Crystal & Symmetry & Case & Functional & Remark & Result & lab value \\
\hline
AuMn$_{2}$Ge & P4/mmm, no. 123 & - & HSE06 & - & bulk modulus 81 GPa & - \\
PbTe$_{3}$ & P4/mmm, no. 123 & - & PET-OMAD-S (machine-learned potential) & - & shear modulus (Hill average) 12.08 GPa; Young's modulus (Hill average) 33.40 GPa; elastic constant C11 67.00 GPa; elastic constant C12 59.05 GPa; elastic constant C13 16.16 GPa; elastic constant C33 107.7 GPa & - \\
Ba2N2H & C2/c & - & SevenNet-0 (machine-learned potential) & - & shear modulus (Hill average) 12.42 GPa; Young's modulus (Hill average) 33.35 GPa; Poisson's ratio (Hill average) 0.343; longitudinal speed of sound in a polycrystal 3.358 km/s; transverse speed of sound in a polycrystal 1.642 km/s; elastic Debye temperature 196.3 K & - \\
SnPb$_{5}$S$_{6}$ & C2/m, no. 12 & - & HSE06 & - & calculated band gap 0.60 eV & - \\
BiCa$_{4}$Te$_{2}$Br & I4/mmm, no. 139 & P = 0.5 GPa & HSE06 & - & lattice constant a 6.318 Å; lattice constant c 12.81 Å; density 4.574 g/cm³; mean distance to the nearest neighbour 3.135 Å; shortest distance from Br to its first shell of neighbours 3.159 Å; longest distance from Br to its first shell of neighbours 3.314 Å & - \\
fluorite-type CrO2 & Fm-3m & - & r2SCAN & - & volume 8.5 Å³ per atom & CrO2 (P42/mnm): volume 9.50 Å³/atom (diffraction) \\
C3H12GaN & R3m & - & HSE06+D3 & - & lattice constant a 9.087 Å; lattice constant c 6.628 Å; density 1.386 g/cm³; mean distance to the nearest neighbour 1.225 Å & a = 9.297, c = 6.665 Å (150 K, diffraction) \\
α-KrF$_{2}$ & I4/mmm, no. 139 & P = 4 GPa & HSE06+D3 & without LO-TO splitting & highest zone-center phonon frequency 536 cm⁻¹ & - \\
MgAgVO4 & I-4 & - & PET-OMat-S (machine-learned potential) & without LO-TO splitting & highest zone-center phonon frequency 816 cm⁻¹ & - \\
TiNbVBi & I4/mmm & - & HSEsol+SOC & - & calculated band gap 0.00 eV & - \\
SrSnP2O8 & C2/m & - & r2SCAN & - & mean electronic relative permittivity 2.771; long-wavelength refractive index (mean over directions) 1.665 & - \\
Hf3ZrCN3 & Pmm2 & - & PBEsol & - & bulk modulus 271 GPa & - \\
Bi$_{2}$N & R$\bar{3}$m, no. 166 & - & r²SCAN+D3(BJ) & - & volume 21.4 Å³ per atom & - \\
A15 PtNb$_{3}$ & - & - & LDA & - & density of states within about 0.2 eV of the Fermi level 1.234 states/eV per atom & - \\
TlLaNa$_{2}$I$_{6}$ & R3, no. 146 & P = 3 GPa & HSE06 & - & calculated band gap 3.56 eV & - \\
ZnAgHfMg & F$\bar{4}$3m, no. 216 & - & revTPSS & - & volume 17.4 Å³ per atom & - \\
GeSe$_{2}$ & P6$_{3}$mc, no. 186 & - & r²SCAN+rVV10 & - & density 5.577 g/cm³; mean distance to the nearest neighbour 2.557 Å; lattice constant a 3.597 Å; lattice constant c 12.25 Å; mean distance from the Ge site to its 6 nearest neighbours 2.558 Å & GeSe2 (amorphous): density 4.16 g/cm³ (293 K) \\
NaZnAs & P-6m2 & - & PBEsol+D3(BJ) & - & volume 21.1 Å³ per atom & - \\
NbTaGe & Fmmm, no. 69 & uniaxially strained by -2% along [001] & r2SCAN & - & longest distance from Ta to its first shell of neighbours 3.311 Å; mean transverse strain 0.608 % & - \\
wurtzite ZnSe & - & - & PET-OMAD-S (machine-learned potential) & - & energy relative to the zinc blende structure 3.28 meV/atom & - \\
Al$_{3}$NiCuIrZr$_{3}$ & P$\bar{6}$, no. 174 & - & PET-OMat-S (machine-learned potential) & - & formation energy -0.68 eV per atom & - \\
wurtzite BeO & P63mc & - & LDA & - & static dielectric constant 6.8 & static permittivity 6.7 (at 10 GHz) \\
CdZr$_{4}$ & I4/mmm, no. 139 & - & HSE06 & - & lowest optical phonon at the zone centre (negative if imaginary) 83.65 cm⁻¹ & - \\
r-BN & R3m, no. 160 & ε$_{biax}$ = +1% in the (0001) plane & r²SCAN+rVV10 & - & lattice constant a 2.527 Å; lattice constant c 9.686 Å; density 2.308 g/cm³; mean distance to the nearest neighbour 1.459 Å; shortest distance from B to its first shell of neighbours 1.459 Å; longest distance from B to its first shell of neighbours 1.459 Å & unstrained BN (rhombohedral, R3m): a = 2.504 Å, density 2.25 g/cm³ \\
CuAgSb & P4/nmm, no. 129 & - & optB88-vdW & - & calculated band gap 0.00 eV & - \\
Al4CS4 & Cmc21 & - & LDA & - & mean electron effective mass 0.33 electron masses & - \\
K$_{2}$SeS & P6$_{3}$mc, no. 186 & ε$_{biax}$ = +4.5% in the (0001) plane & PBEsol & doubtful & mean electronic relative permittivity 3.847; long-wavelength refractive index (mean over directions) 1.962 & - \\
ReBaF$_{6}$ & R$\bar{3}$, no. 148 & - & r²SCAN+rVV10 & - & largest spin moment on one atom 2.578 μB & - \\
Ta2VN3 & P-62c & - & LDA & - & volume 10.4 Å³ per atom & - \\
RhMoTa$_{6}$ & Cmmm, no. 65 & - & SevenNet-l3i5 (machine-learned potential) & - & lowest optical phonon at the zone centre (negative if imaginary) 62.22 cm⁻¹ & - \\
Ti7TaC4 & R3m & - & PBEsol & doubtful & resistivity from phonons at 300 K (in the basal plane) 58.98 μΩ cm; resistivity from phonons at 300 K (along c) 67.41 μΩ cm; electron-phonon coupling constant λ 0.483; electrons' mean free path at 300 K 6.665 nm & - \\
Ni$_{4}$ZrMg & F$\bar{4}$3m, no. 216 & - & r2SCAN & - & density 7.391 g/cm³; mean distance to the nearest neighbour 2.533 Å; lattice constant a 6.803 Å; mean distance from the Ni site to its 6 nearest neighbours 2.405 Å & - \\